compound & space group & case & experiment & theory & remark & result \\
\hline
hexagonal ScCuSi & P-62m & - & - & WC & - & density of states within about 0.2 eV of the Fermi energy 0.199 states/eV per atom \\
orthorhombic Hf$_3$Ti$_3$PtAl$_2$ & Amm2 & - & - & PBEsol & - & cell volume per atom 18.2 Å³/atom \\
trigonal ScGe$_2$SbS$_5$ & P3m1 & - & - & LDA & - & directional harmonic mean hole mass ⟨1/m$_h$*⟩⁻¹ 0.514 m0 \\
orthorhombic AlTaO$_4$ (aluminum tantalate) & Cmc2$_1$ & - & AlTaO4 (alumotantite, Pbcn): density 7.47 g/cm³ & PBE & - & mass density 6.146 g/cm^3; mean distance to the closest neighbouring atom 1.849 Å; a-axis lattice constant 3.629 Å; lattice parameter b 16.12 Å; lattice parameter c 5.025 Å \\
orthorhombic MoCr$_2$Si$_6$ & C222 & - & - & r2SCAN & doubtful: it includes the strain energy of another functional's geometry & E$_f$ -0.27 eV/atom \\
tetragonal ordered CuGa$_{1.5}$Al$_{1.5}$ & P-4m2 & - & - & PET-MAD-S 1.6 (machine-learned potential) & - & lowest ω$_{opt}$(Γ) (< 0 if imaginary) 17.68 cm⁻¹ \\
trigonal CoNiPI & P3m1 & - & - & rSCAN & - & density of states within about 0.2 eV of the Fermi energy 0.675 states/eV per atom; mean Fermi velocity ⟨v$_F$⟩ 3.163 10⁵ m/s \\
monoclinic ZrSn$_3$O$_8$ & P2 & - & - & PBE & - & conduction-band effective mass 0.30 m0 \\
orthorhombic YRe$_2$SiC & Cmcm & under uniaxial strain of +1.5% in the [100] direction & - & PBEsol & - & density of states within about 0.2 eV of the Fermi energy 0.431 states/eV per atom; energy relative to the unstrained structure 1.695 meV per atom; applied uniaxial stress (σ > 0 for tension) 2.813 GPa \\
moissanite-6H (silicon carbide) & - & input structure: variant 2 in space group P63mc & - & TPSS & doubtful: it includes the strain energy of another functional's geometry & energy difference ΔE with respect to the R3m phase -0.07 meV per atom \\
Hf2Zr3In & P-6m2 & - & - & rSCAN & - & density of states within about 0.2 eV of the Fermi energy 0.748 states/eV per atom \\
monoclinic ordered Sn$_{0.0625}$Ge$_{0.1875}$Si$_{0.75}$ & Cm & - & - & PBEsol & - & E$_f$ 0.04 eV/atom \\
SnGeSSe & - & two-dimensional crystal, uniaxially strained by +2% along a shortest lattice vector & - & PBEsol & - & E$_{vac}$ − E$_{VBM}$ 4.75 eV \\
tetragonal Ni$_2$Zn$_2$SbAs & P4mm & - & - & PBEsol & - & B$_0$ 128 GPa \\
cubic Fe$_4$Co$_3$Pd & Im-3m & +3% [111] uniaxial strain, lateral dimensions fixed & - & SevenNet-l3i5 (machine-learned potential) & - & energy relative to the unstrained structure 9.784 meV per atom; applied uniaxial stress (σ > 0 for tension) 8.275 GPa \\
Cu2ZnSnO4 & P4mm & - & - & LDA & - & density of states within about 0.2 eV of the Fermi energy 0.307 states/eV per atom \\
In2GaP3 & I-4m2 & - & - & LDA & - & C$_{33}$ 112.7 GPa; C$_{44}$ 50.66 GPa; Poisson's ratio (Voigt–Reuss–Hill average) 0.282; empirically predicted hardness H$_V$ 5.864 GPa; longitudinal wave speed c$_L$ in a polycrystal 5.208 km s⁻¹; transverse acoustic velocity v$_T$ in polycrystalline form 2.869 km s⁻¹ \\
orthorhombic AuNiIn$_8$ & C222 & - & - & rSCAN & doubtful: it includes the strain energy of another functional's geometry & E$_f$ -0.10 eV/atom \\
rhombohedral Li$_2$NbOsO$_6$ & R-3 & - & - & MACE-MPA-0 (machine-learned potential) & - & cell volume per atom 10.8 Å³/atom \\
wurtzite aluminum arsenide & P6$_3$mc & +1.5% (0001) biaxial strain & - & LDA & - & energy relative to the unstrained structure 5.003 meV per atom; mean in-plane stress (negative in compression) 2.397 GPa \\
LiSbS2 & Pmmm & at 4 GPa & - & PBEsol & - & longest Li–neighbour distance in the first coordination sphere 2.327 Å; relative volume change -7.686 % \\
orthorhombic ZnSnPAs & Pmm2 & - & - & MACE-MPA-0 (machine-learned potential) & - & cell volume per atom 24.8 Å³/atom \\
hexagonal gadolinium oxide & - & +1% (0001) biaxial strain & unstrained Gd2O3 (Ia-3): volume 15.70 Å³/atom (diffraction) & rigid-ion Morse (force field) & - & cell volume per atom 15.0 Å³/atom \\
trigonal Ta$_3$Mo$_3$C$_4$ & P3m1 & - & - & LDA & doubtful: it includes the strain energy of another functional's geometry & E$_f$ -0.30 eV/atom \\
NbW3GeSi7 & Imm2 & - & - & PBEsol & - & density of states within about 0.4 eV of the Fermi energy 0.240 states/eV per atom \\
trigonal MgHgZnTe$_3$ & P3m1 & - & - & PBE & without LO-TO splitting & highest-frequency Γ mode without LO–TO splitting 253 cm⁻¹ \\
trigonal YAl$_5$N$_6$ & P-3m1 & - & - & PBEsol & - & cell volume per atom 9.3 Å³/atom \\
orthorhombic TiSiO$_4$ (titanium orthosilicate) & Cmmm & - & - & HSE06 & - & theoretical minimum direct energy gap 2.596 eV \\
monoclinic PbSi$_2$N$_4$ & P2$_1$/m & - & - & optB88-vdW & - & cell volume per atom 13.3 Å³/atom \\
hexagonal TiCrP & P-62m & - & - & PBEsol & - & E$_f$ -1.05 eV/atom \\
B3 beryllium selenide & - & +3% shear deformation between [110] and [001] & unstrained BeSe (zincblende, F-43m): smallest direct gap 5.5 eV (direct gap at zone centre) & r2SCANh & - & theoretical minimum direct energy gap 5.480 eV \\
alpha-PbO2-type titanium dioxide & - & under uniaxial strain of +0.8% in the [001] direction & - & PBE & - & lowest ω$_{opt}$(Γ) (< 0 if imaginary) 129.1 cm⁻¹ \\